Simulation summary

* wurtzite GaN (space group P63mc): SCAN calculated Eg^dir 2.245 eV; vs observed: band gap 3.39 eV (bulk)
* ordered Cd0.5Zn0.5S (space group P-4m2), pressure: 1 GPa: PBEsol calculated Eg^dir 1.415 eV
* rhombohedral GeTe, pressure: 2 GPa: HSE06@PBE calculated Eg^dir 0.845 eV
* zincblende BeTe: PBEsol calculated Eg^dir 3.593 eV; vs observed: smallest direct gap 4.1 eV (298 K)
* Zn2STe (space group R3m): r²SCAN+rVV10 calculated Eg^dir 0.757 eV
* zinc-blende CdS (space group F-43m), -3.6% biaxial strain in the (001) plane: HSE06@PBE calculated Eg^dir 1.965 eV; vs observed: unstrained CdS (sphalerite, F-43m): band gap 2.42 eV (298 K)
* Sr2PI (space group R-3m): PBEsol calculated Eg^dir 1.532 eV
* zinc-blende CdTe (space group F-43m), +1.5% biaxial strain in the (001) plane: GW (G0W0 from PBE) calculated Eg^dir 1.272 eV; vs observed: unstrained CdTe (F-43m): band gap 1.44 eV
* zinc-blende CdSe (space group F-43m), +1% biaxial strain in the (001) plane: RPBE calculated Eg^dir 0.516 eV; vs observed: unstrained CdSe (sphalerite, F-43m): band gap 1.7 eV (300 K, direct)
* LiInO2 (space group I4_1/amd), (001) plane strained biaxially by +2%, remaining dimensions unchanged: PBEsol calculated Eg^dir 2.349 eV
* Ca3BN3 (space group P4/mmm), -3.6% biaxial strain in the (001) plane: HSE06@PBE calculated Eg^dir 1.620 eV
* AlB2N3 (space group I-4m2): GW (G0W0 from PBE) calculated Eg^dir 5.109 eV
* LiBeP (space group P4/nmm): GW (G0W0 from PBE) calculated Eg^dir 2.447 eV
* diamond-cubic Ge, pressure: 2 GPa: PBE calculated Eg^dir 0.224 eV
* GaAl2N3 (space group P3m1): GW (G0W0 from PBE) calculated Eg^dir 4.420 eV; vs observed: GaAl2N3 (alloy, P63mc): band gap 4.87 eV (film, optical transmittance and reflectance)
* Ba2CuO2Cl (space group R-3m), +0.5% strain applied along the [0001] axis: HSE06 calculated Eg^dir 3.948 eV
* ZnS (space group F-43m), same cell size and shape as ZnSe: PBEsol calculated Eg^dir 1.447 eV; vs observed: unstrained ZnS (zincblende, F-43m): band gap 3.54 eV (300 K, direct)
* KF (space group Fm-3m), +3% biaxial strain in the (001) plane: PBEsol calculated Eg^dir 5.846 eV; vs observed: unstrained KF (Fm-3m): band gap 10.9 eV
* MgO (space group Fm-3m), +2% biaxial strain in the (111) plane: HSE06@PBE calculated Eg^dir 6.046 eV; vs observed: unstrained MgO (magnesia, Fm-3m): band gap 7.8 eV
* CdCl2-type CdBr2, pressure: 4 GPa: HSE06@PBE calculated Eg^dir 4.051 eV; vs observed: CdBr2 (R-3m) at ambient pressure: band gap 4.47 eV
* HfS2 (space group P2_1/c): HSE06@PBE calculated Eg^dir 2.102 eV
* GaAlN2 (space group R-3m): HSE06 calculated Eg^dir 4.258 eV
* HfSiC2 (space group P3m1), +1% strain applied along the [1-100] axis: PBEsol calculated Eg^dir 1.383 eV
* AlSb (space group F-43m), +3% isotropic strain within the (001) plane: PBEsol calculated Eg^dir 1.038 eV; vs observed: unstrained AlSb (zincblende, F-43m): smallest direct gap 2.22 eV (298 K, electroreflectance)